Computed values

| compound | symmetry | system | observed | method | remark | result |
|---|---|---|---|---|---|---|
| VAs | Pnma | on the lattice of FeAs | - | GGA-PBEsol | - | average nearest-neighbor distance 2.320 angstrom; mean V-site bond distance (CN = 6) 2.412 angstrom |
| half-Heusler MgCuSb | F-43m | +0.75% biaxial strain in the (001) plane | - | GGA-PBE | - | DOS near EF (about ±0.2 eV) 0.154 states/eV per atom; average band velocity magnitude at EF 6.535 10⁵ m/s; E(ε) − E(0) 0.652 meV/atom; mean in-plane stress (negative in compression) 0.779 GPa |
| MgZnO2 | #74 | - | - | MACE-MPA-0 (machine-learned potential) | - | formation energy per atom -2.14 eV per atom |
| β-Si3N4 | #176 | +0.5% uniaxial strain along [0001] | - | GGA-PBEsol | - | E(ε) − E(0) 0.358 meV/atom; σ_uniaxial (tensile > 0) 2.384 GPa |
| GeSiO4 | #82 | - | - | optB88-vdW | - | theoretical Eg (direct) 4.628 eV |
| Cd4Zn2S3Se3 | #156 | -0.75% biaxial strain in the (0001) plane | - | GGA-PBE | - | out-of-plane strain ε⊥ for the (0001) orientation 0.553 % |
| Au2PbP2 | #63 | - | - | GGA-PBE | doubtful: it includes the strain energy of another functional's geometry | formation energy per atom -0.15 eV per atom |
| InAl3O6 | #8 | - | - | r²SCAN | - | effective mass of electrons 0.36 m_0 |
| Hf2TiNiSi4 | Pm | - | - | TPSS | - | DOS near EF (about ±0.2 eV) 0.551 states/eV per atom |
| BiSb3S6 | - | sheet | - | GGA-PBE | - | average nearest-neighbor distance 2.517 angstrom; cell parameter a 3.866 angstrom; avg. 1NN shell distance (S site) 2.584 angstrom |
| Ni3Cd3AlAs | #25 | at 2.5 GPa | - | GGA-PBE | - | theoretical band gap 0.00 eV |
| SnGe3O8 | #71 | - | - | LDA | - | volume 10.1 Å³/atom |
| B2NP | #115 | - | - | GGA-PBE | - | effective mass of electrons 0.29 m_0 |
| AlN | Fm-3m | -3% biaxial strain in the (001) plane, other dimensions held | unstrained AlN (P63mc): band gap 6.28 eV | HSE06@PBE | - | theoretical band gap 6.12 eV |
| EuBi3 | #123 | +0.75% biaxial strain in the (001) plane | - | GGA-PBEsol | - | volume 29.9 Å³/atom |
| LaBiIn2O6 | #155 | - | - | r²SCANh | - | theoretical band gap 2.95 eV |
| In4PAs2Sb | #25 | - | - | RPBE | - | theoretical band gap 0.00 eV |
| Mg2CrB6 | #191 | - | - | PET-OMat-S (machine-learned potential) | - | stiffness matrix element C44 91.19 GPa |
| PbSiSb2 | #160 | on the lattice of PbSiBi2 | - | GGA-PBE | - | DOS near EF (about ±0.2 eV) 0.452 states/eV per atom |
| La2YAl3O9 | #123 | +1.5% biaxial strain in the (001) plane, other dimensions held | - | r²SCAN | - | effective mass of electrons 0.55 m_0 |
| Ga2Al3N5 | #119 | at 6 GPa | - | PET-MAD-S 1.6 (machine-learned potential) | - | volume 10.5 Å³/atom |
| cubic Cs3AlF6 | - | +1% uniaxial strain along [110] | unstrained Cs3AlF6 (Fm-3m): volume 20.26 Å³/atom (diffraction) | r²SCAN | - | volume 19.9 Å³/atom |
| CdIn2S4 | #82 | - | CdIn2S4 (spinel, Fd-3m): smallest direct gap 2.62 eV (300 K, allowed transition, optical) | vdW-DF-cx | - | theoretical Eg (direct) 1.442 eV |
| MgCdZn2O4 | #25 | -3% biaxial strain in the (100) plane | - | MACE-MPA-0 (machine-learned potential) | - | volume 12.9 Å³/atom |
| Mn2P2S3Se3 | R3 | - | - | rev-vdW-DF2 | - | volume 21.4 Å³/atom |
| Au2NiAg | F-43m | - | - | optB88-vdW | - | formation energy per atom 0.17 eV per atom |
| WSn2S2Se4 | P3m1 | - | - | r²SCAN | - | DOS near EF (about ±0.2 eV) 0.194 states/eV per atom |
| lonsdaleite (C) | P63/mmc | +1.6% biaxial strain in the (0001) plane | unstrained C (Fd-3m): smallest direct gap 7.3 eV (ultraviolet reflectance with Kramers-Kronig analysis) | revPBE+D3(BJ) | - | theoretical Eg (direct) 4.882 eV |
| Al2AsSb | #160 | +0.8% biaxial strain in the (10-10) plane | - | SevenNet-0 (machine-learned potential) | without LO-TO splitting | ω_max(Γ) 308 cm⁻¹ |
| Al3B5N8 | #8 | -1% uniaxial strain along [100] | - | GGA-PBEsol | - | volume 7.5 Å³/atom |
| InAlSn4C2 | #187 | - | - | SevenNet-0 (machine-learned potential) | - | formation energy per atom 0.73 eV per atom |
| Na2Pt | P63/mmc | - | - | GGA-PBE | - | crystallographic density Dx 6.164 g/cm^3; average nearest-neighbor distance 2.926 angstrom; cell parameter a 4.941 angstrom; unit cell dimension c 6.143 angstrom; avg. 1NN shell distance (Na site) 3.152 angstrom |